Simulation summary

1. Ge2SbGaTe5 (P3m1): rVV10 lattice parameter a 4.255 Å, c 34.87 Å, mass per unit volume 5.921 g/cm^3, mean nearest-neighbour distance 2.935 Å
2. anti-Ruddlesden-Popper Ca₄Sb₂O (I4/mmm, no. 139), +0.8% (001) biaxial strain: GGA-PBEsol lattice parameter a 4.686 Å, c 16.06 Å, mass per unit volume 3.953 g/cm^3, mean nearest-neighbour distance 2.659 Å, shortest Sb nearest-neighbour distance 3.154 Å, maximum first-shell bond length around antimony 3.338 Å; vs experiment: unstrained Ca4Sb2O (I4/mmm): a = 4.677, c = 16.342 Å (diffraction)
3. Ba₂TiSnO₆ (P4/mmm, no. 123), +0.5% (001) biaxial strain: GGA-PBEsol lattice parameter a 4.088 Å, c 8.071 Å, mass per unit volume 6.614 g/cm^3, mean nearest-neighbour distance 2.170 Å, shortest Ti nearest-neighbour distance 1.941 Å, maximum first-shell bond length around titanium 2.044 Å
4. BaMgFeH6 (F-43m): GGA-PBEsol lattice parameter a 7.220 Å, mass per unit volume 3.945 g/cm^3, mean nearest-neighbour distance 1.806 Å
5. Li₆CS (P6̄m2, no. 187), +1.5% (0001) biaxial strain: GGA-PBE lattice parameter a 4.053 Å, c 7.206 Å, mass per unit volume 1.389 g/cm^3, mean nearest-neighbour distance 2.186 Å, shortest S nearest-neighbour distance 2.340 Å, maximum first-shell bond length around sulfur 2.800 Å
6. Zr2SnPtS8 (C2/m): GGA-PBE lattice parameter a 12.65 Å, b 7.162 Å, c 7.498 Å, mass per unit volume 4.479 g/cm^3, mean nearest-neighbour distance 2.483 Å
7. CoNi₄Si₁₀ (R3̄m, no. 166), -1.5% axial strain in the [0001] direction: r²SCAN lattice parameter a 3.799 Å, c 45.70 Å, mass per unit volume 5.011 g/cm^3, mean nearest-neighbour distance 2.286 Å, shortest Ni nearest-neighbour distance 2.281 Å, maximum first-shell bond length around nickel 2.347 Å
8. GeSiN₂O (Cm, no. 8), -2% axial strain in the [100] direction: GGA-PBE lattice parameter a 5.559 Å, b 9.220 Å, c 5.039 Å, mass per unit volume 3.723 g/cm^3, mean nearest-neighbour distance 1.720 Å, shortest O nearest-neighbour distance 1.646 Å